| Compound | Space group | experiment | Theory | Remark | Highest optical phonon frequency at Γ [cm^-1] |
|---|---|---|---|---|---|
| beryllium telluride (BeTe) | #216 | BeTe (F-43m): highest zone-centre phonon = 461 cm⁻¹ (film, Raman scattering) | DFT-r2SCAN | without LO-TO splitting | 456 |